DFT results

monoclinic VWPt2 (C2/m, monoclinic); PBEsol; density of states within about 0.4 eV of the Fermi level: 0.770 states/eV per atom
triclinic Ta4W4TiRu (P-1, triclinic); PBEsol; density of states within about 0.4 eV of the Fermi level: 0.657 states/eV per atom; shear modulus (Hill average): 97.93 GPa; Young's modulus (Hill average): 260.1 GPa; highest zone-centre vibration of the computed cell: 276.8 cm⁻¹; energy of mixing from Ta2W2Ru and Ta2W2Ti in the C2/m structure: -80.29 meV/atom; Poisson's ratio (Hill average): 0.328
orthorhombic Au3Ag4 (Immm, orthorhombic), ε_[010] = +1.2%, uniaxial; PBEsol (remark: without LO-TO splitting); highest zone-center phonon frequency: 161 cm-1
tetragonal TaGeSi (I4mm, tetragonal); PBEsol; resistivity times mean free path, ρλ (in the basal plane): 12.03 10⁻¹⁶ Ω m²; resistivity times mean free path, ρλ (along c): 16.32 10⁻¹⁶ Ω m²
tetragonal ScTi2InC (P4/mmm, tetragonal); optB88-vdW; lowest optical phonon at the zone centre (negative if imaginary): 129.4 cm⁻¹
Pd6Cu2AgZn3 (P-1); PET-MAD-S 1.6 (machine-learned potential); volume: 14.2 Å³/atom
2H delafossite CuAlO2; PBEsol; lowest optical phonon at the zone centre (negative if imaginary): 75.09 cm⁻¹; mean electronic relative permittivity: 5.737; long-wavelength refractive index (mean over directions): 2.395; birefringence (extraordinary less ordinary index): -0.362; vs measured: CuAlO2 (R-3m): electronic permittivity = 5.1 (single crystal, in the basal plane, fit to refractive-index dispersion from interference fringes)
monoclinic Ba2Sn3O8 (C2/m, monoclinic), +0.75% (001) biaxial strain; r2SCAN (remark: without LO-TO splitting); highest zone-center phonon frequency: 618 cm-1
orthorhombic TiB (Cmcm, orthorhombic); MS-PBEl; volume: 10.7 Å³/atom; vs measured: TiB (Pnma): volume = 10.67 Å³/atom (diffraction)
CaNi4O8 (R-3m), -0.5% uniaxial strain along [0001]; PET-OMat-S (machine-learned potential); lowest optical phonon at the zone centre (negative if imaginary): 122.7 cm⁻¹
tetragonal LaBiO2S (I4mm, tetragonal); PBEsol; mean electron effective mass: 0.31 m_e
triclinic MgGaAlSeS2Te (P1, triclinic); r2SCAN; highest zone-centre vibration of the computed cell: 431.6 cm⁻¹; energy of mixing from MgGaAlSe3Te and MgGaAlS3Te in the P1 structure: 1.961 meV/atom
tetragonal LiAu5Al (P4/mmm, tetragonal); r2SCAN; resistivity from phonons at 300 K (in the basal plane): 9.037 μΩ cm; resistivity from phonons at 300 K (along c): 9.297 μΩ cm; electron-phonon coupling constant λ: 0.389; electrons' mean free path at 300 K: 13.02 nm
trigonal Sn2ZrS3Se3 (P3m1, trigonal), pressurized to 2 GPa; GW (G0W0 from HSE06); calculated smallest direct gap: 1.870 eV
TiNbGaC (P-3m1); PET-OMat-S (machine-learned potential); lowest optical phonon at the zone centre (negative if imaginary): 85.29 cm⁻¹
rhombohedral RbNa2P (R-3m, rhombohedral); LDA; volume: 26.7 Å³/atom
Rb2VF4 (I4/mmm), -0.5% biaxial strain in the (001) plane; HSE06; volume: 17.4 Å³/atom
Nb3ReS8 (R3m); rVV10; mean electron effective mass: 1.39 m_e
Ca2GaSi (Amm2); r²SCAN-L; density of states within about 0.2 eV of the Fermi level: 0.306 states/eV per atom; mean Fermi velocity: 4.272 10⁵ m/s
In5Ga2P7 (I-4m2); HSE06; mean electron effective mass: 0.10 m_e
rhombohedral Sr2AgSb (R-3m, rhombohedral); MACE-MPA-0 (machine-learned potential) (remark: without LO-TO splitting); highest zone-center phonon frequency: 109 cm-1
tetragonal MnGaSi (I4/mmm, tetragonal); SG4; density of states within about 0.2 eV of the Fermi level: 0.665 states/eV per atom
monoclinic Cu2SnSTeSe (P21, monoclinic); MACE-MPA-0 (machine-learned potential); bulk modulus: 48 GPa
CrB-type SrSi; BEEF-vdW; density of states within about 0.4 eV of the Fermi level: 0.396 states/eV per atom
In3GaAlP5 (Cm); HSE06; calculated band gap: 1.98 eV
orthorhombic SrO2 (Cmcm, orthorhombic); HSE06; volume: 17.4 Å³/atom; vs measured: SrO2 (I4/mmm): volume = 13.76 Å³/atom (diffraction)
hexagonal Y3PdNiCuAl3 (P-6, hexagonal); optB86b-vdW; volume: 18.9 Å³/atom
trigonal Hf2SnVSe8 (P3m1, trigonal); r²SCAN+rVV10; net magnetic moment: 0.09 μB/atom
cubic NiAlGe (F-43m, cubic); LDA; density of states within about 0.2 eV of the Fermi level: 0.331 states/eV per atom; mean Fermi velocity: 9.113 10⁵ m/s
trigonal TiAs2O6Br2 (P-3, trigonal); r²SCAN+D3(BJ) (remark: doubtful); mean electron effective mass: 1.22 m_e
tetragonal Sr2MnO4 (I4/mmm, tetragonal), +2.4% (100) biaxial strain; HSE06 (remark: not the ground state); volume: 13.2 Å³/atom; vs measured: unstrained Sr2MnO4 (I4/mmm): volume = 12.80 Å³/atom (diffraction)
In2BiSbS6 (Pmn21), -0.75% biaxial strain in the (100) plane; r2SCAN; volume: 24.3 Å³/atom